DFT-PBEsol run on CaAg5In (I-4m2) finished: volume = 19.6 Å³/atom
DFT (LDA) run on CsPbI3 (caesium lead iodide) (I4/mcm, No. 140) finished: volume = 44.6 Å³/atom [lab value: CsPbI3 (Pnma): volume = 44.39 Å³/atom (293 K, diffraction)]
DFT-r2SCAN run on CdHg2S2Se (R3m) finished: volume = 27.0 Å³/atom
DFT (LDA) run on K3NaZn2Se4 (potassium sodium zinc selenide) (Cm, No. 8) finished: volume = 26.2 Å³/atom
GFN1-xTB (tight binding) run on BN (boron nitride) (F-43m, No. 216), +2.4% biaxial strain in the (110) plane finished: volume = 6.1 Å³/atom [lab value: unstrained BN (F-43m): volume = 5.91 Å³/atom (diffraction)]
DFT-r2SCAN run on LiAlO2 (lithium metaaluminate) (I-42d, No. 122) finished: volume = 10.1 Å³/atom [lab value: LiAlO2 (P41212): volume = 10.52 Å³/atom (diffraction)]
GFN1-xTB (tight binding) run on ordered Sn0.25Si0.75 (P-3m1, No. 164), +3% uniaxial strain along [0001] finished: volume = 24.4 Å³/atom
r2SCAN+SOC run on Ba2AuIn3 (Cm) finished: volume = 30.9 Å³/atom
PET-OMAD-S+D3(BJ) (machine-learned potential) run on GaAl2NP2 (Imm2, No. 44), at 1.5 GPa finished: volume = 16.1 Å³/atom
DFT (LDA) run on Zn2Hg3Te5 (I-4m2) finished: volume = 30.9 Å³/atom
DFT-HSE06 run on ordered ZnS0.5Te0.5 (R3m, No. 160) finished: volume = 24.3 Å³/atom
DFT-PBEsol run on Na3AsS4 (sodium tetrathioarsenate) (I-43m, No. 217) finished: volume = 21.4 Å³/atom
PET-MAD-S 1.6 (machine-learned potential) run on CsKCd2P2 (cesium potassium cadmium phosphide) (C2/m, No. 12) finished: volume = 30.2 Å³/atom
DFT-HSE06 run on KRb3Pd2H4 (Amm2), -1.6% uniaxial strain along [010] finished: volume = 23.4 Å³/atom
HSEsol run on YScCu2Ga2 (P-3m1), at 9 GPa finished: volume = 16.2 Å³/atom
DFT-r2SCAN run on Zn6S5O (Pm, No. 6) finished: volume = 18.1 Å³/atom